First-principles data

crystal & space group & system & theory & remark & result & expt. \\
\hline
ScCu2Ag3 & Imm2 & - & r²SCAN & - & volume per atom 16.2 A^3/atom & - \\
Cd2Zn2SSe3 & R3m & arsenic replacing selenium (As_Se) (next to 4 Zn), 1-in-12 replacement & PBEsol+D3(BJ) & - & computed largest energy gap near the Fermi level 0.642 eV; computed E_LUMO − E_HOMO 0.000 eV & - \\
HfFe4Ni & F-43m & - & RPA@PBEsol & doubtful: it includes the strain energy of another functional's geometry & formation energy per atom -0.08 eV atom⁻¹ & - \\
silver nickel oxide & - & film with its surfaces parallel to the (001) planes, ~7 Å thick, indexed on the ordered crystal's axes & HSEsol & - & largest local spin magnetic moment μ_spin 0.911 Bohr magnetons & - \\
PbMn2Br6 & C2/m & 2D sheet, layer count 1 & optB86b-vdW+U & - & largest local spin magnetic moment μ_spin 4.606 Bohr magnetons & - \\
Pt4Cu & R-3m & - & MEAM (force field) & - & modulus of rigidity (Hill average) 60.75 GPa; Young's modulus E in the Hill approximation 168.2 GPa; c11 356.6 GPa; c12 214.2 GPa; c13 192.6 GPa; c33 295.9 GPa & - \\
ZrTiFe2 & P4/mmm & (110) surface, 6.4 Å film & PET-OMat-S (machine-learned potential) & - & γ_surf 2.03 J/m² & - \\
Sc2GaAl2N5 & R3m & neutral vacant aluminum site (Va_Al) (site 1 of 2), supercell of 40 atoms & r²SCAN & - & computed E_LUMO − E_HOMO 0.000 eV & - \\
RbKSrCr2O8 & R3m & - & SOGGA & doubtful & hole effective mass mh* harmonically averaged over directions 2.608 m₀ & - \\
Y3AgZn2 & P4/mmm & (101) face, 13.4 Å thick film & r2SCAN+D3(BJ)-ATM & - & work function Φ 3.39 eV & - \\
chalcopyrite CuAlS2 & I-42d & Cr substituting for Al, 1 in 10 & HSE06 & - & computed largest energy gap near the Fermi level 1.630 eV; computed E_LUMO − E_HOMO 1.037 eV; total magnetization of the cell 3 Bohr magnetons; largest local spin magnetic moment μ_spin 3.127 Bohr magnetons & undoped CuAlS2 (I-42d): band gap = 3.5 eV (optical absorption and thermoreflectance) \\
TiNiGe & P4/nmm & - & r²SCAN & - & length of lattice vector a 3.665 Å; length of lattice vector c 6.221 Å & - \\